Calculated properties

Formula, Space group, Case, experiment, Functional, Result
RbNbOCl4, C2, -, -, "derived from a calculation of effective masses (r2SCAN on HSE06+D3's structure, without spin-orbit coupling)", mean electron mass within the layers in r2SCAN 1.94 mₑ
Na2Sn(OH)6, R-3, -, -, a symmetry test for polarity (on r2SCAN+rVV10's structure), ideal switching field 0.0 MV/cm
MgTaOs2, Fm-3m, -, -, r2SCAN, density 15.89 g/cm³; energy above competing phases 83 meV/atom; cohesive energy 6.71 eV/atom; states at Fermi level 0.75 per eV per atom
Bi2ScGaO6, R3, -, -, "HSE06, of the electrons alone, at long wavelengths", birefringence 0.052; refractive index 2.240
HfSiTe4, C2/m, -, -, r2SCAN+rVV10, density 6.11 g/cm³; energy above competing phases 55 meV/atom; cohesive energy 4.06 eV/atom
HfFeSi, Pnma, -, -, PBEsol, net magnetic moment 0.00 μB/atom
Li2CuH2, I4/mmm, -, -, r2SCAN, net magnetic moment 0.00 μB/atom
Sc2ZnSn, Fm-3m, -, -, r2SCAN, formation energy -0.49 eV/atom
SrGeB2O6, P1, -, -, r2SCAN, "highest zone-centre line's slope with pressure -10.45 cm⁻¹ per GPa; highest zone-centre line's Grüneisen parameter -0.48; slope with pressure of the highest Raman-active line -10.45 cm⁻¹ per GPa; bulk modulus under hydrostatic pressure 50 GPa; highest vibration at Γ, without the longitudinal shift 1081 cm⁻¹"
RbTaOCl4, P4, -, -, r2SCAN+rVV10, "lowest optical vibration at Γ 73 cm⁻¹; highest vibration at Γ, with the longitudinal shift 785 cm⁻¹; mean frequency of the polar vibrations 112 cm⁻¹"
Li2Rh2PdZn, P-6m2, -, -, r2SCAN, volume 13.5 Å³/atom
Ca2BCF3, P4/nbm, -, -, r2SCAN+rVV10, net magnetic moment 0.00 μB/atom
AsTeI, R3m, -, -, r2SCAN+rVV10 with independent particles and HSE06's gap, electronic permittivity by independent particles 14.90; spread of the onset of absorption between polarisations 0.00 eV; absorption coefficient at 589 nm 24.30 per μm
Ac3Si3F2, Cmcm, -, -, r2SCAN+rVV10, density 7.28 g/cm³; energy above competing phases 19 meV/atom; cohesive energy 5.45 eV/atom; states at Fermi level 0.30 per eV per atom
ZnPd(CN)4, P42/mcm, -, -, r2SCAN, density 2.36 g/cm³; energy above competing phases 314 meV/atom; cohesive energy 5.33 eV/atom
KSi2N3, P21/c, -, -, HSE06, calculated band gap 4.50 eV
elpasolite Cs2NaLaI6, -, -, -, r2SCAN, volume 49.0 Å³/atom
SeS2, R-3m, -, -, rev-vdW-DF2, volume 21.5 Å³/atom
AgLaOTe, P4/nmm, start: r²SCAN, -, GW (G0W0@r2SCAN), calculated band gap 2.61 eV
CaInGa, P63mc, -, -, r2SCAN, net magnetic moment 0.00 μB/atom
TiNiGe, Pnma, -, "density 7.11 g/cm³ (NiTiSi type, 293 K, X-ray density, X-ray diffraction)", r2SCAN, density 7.23 g/cm³; energy above competing phases 48 meV/atom; cohesive energy 5.11 eV/atom; states at Fermi level 0.12 per eV per atom
tetragonal GeS2, I-42d, -, volume 22.88 Å³/atom (diffraction), r2SCAN+rVV10, volume 23.3 Å³/atom
NaCuO, Cmme, -, -, r2SCAN, mean electron effective mass 0.74 m_e
Ba3Rh4Pb4, I-43m, -, -, r2SCAN, density 9.26 g/cm³; cohesive energy 4.04 eV/atom; states at Fermi level 0.677 per eV per atom
K5HfTe3Cl3, P21/m, -, -, r2SCAN+rVV10, "lowest optical vibration 26 cm⁻¹; highest vibration at Γ, with the longitudinal shift 201 cm⁻¹"
zinc blende CuCl, -, -, band gap 3.4 eV, DD-r2SCANH with spin-orbit coupling, calculated band gap 3.07 eV
BaNb4O6, P4/mmm, -, -, r2SCAN+rVV10, volume 13.0 Å³/atom
LaAl2Ge2, P-3m1, -, -, r2SCAN, phonon-limited resistivity at 300 K 24.5 μΩ cm
Mg8H15F, Cm, -, -, HSE06, net magnetic moment 0.00 μB/atom
Ge2Br, P-3m1, -, -, vdW-DF-cx, net magnetic moment 0.00 μB/atom
irarsite (IrAsS), P213, -, -, HSE06, calculated least direct gap 2.91 eV
BiInMoO6, Pca21, -, -, HSE06, calculated band gap 3.10 eV